First-principles data

crystal & symmetry & system & functional & result & lab value \\
\hline
Cu2GeSeS2 & Cc & - & r2SCAN & calculated minimum direct band gap 0.162 eV & - \\
ZnBa2S3 & Pnma & +0.8% equibiaxial strain in (001) & HISS & calculated minimum direct band gap 3.282 eV & unstrained ZnBa2S3 (Pnma): band gap 3.18 eV (powder, optical absorption spectrum) \\
SnTl2F2Cl4 & C2/m & +2% (001) biaxial strain, out-of-plane dimension fixed & TM & calculated minimum direct band gap 3.617 eV & - \\
Au2N2C2SO & Pm & - & r2SCAN+D3(BJ) & calculated minimum direct band gap 2.183 eV & - \\
AlIn7Sb8 & Amm2 & under uniaxial strain of -2% in the [010] direction & r2SCAN0 & calculated minimum direct band gap 1.469 eV; E(ε) − E(0) 3.135 meV atom⁻¹; uniaxial stress (tension positive) -1.500 GPa & - \\
CdS & R3m & - & sX-LDA & calculated minimum direct band gap 1.747 eV & CdS (P63mc): band gap 2.4 eV (bulk) \\
SnS2O8 & C2/m & external pressure of 3 GPa & HSE06 & calculated minimum direct band gap 4.820 eV; direction-averaged hole mass m_h (harmonic mean) 3.739 m_0 & - \\
BaGe3Te4 & Pm & +1.5% equibiaxial strain in (100) & PBEsol+SOC & calculated minimum direct band gap 0.516 eV & - \\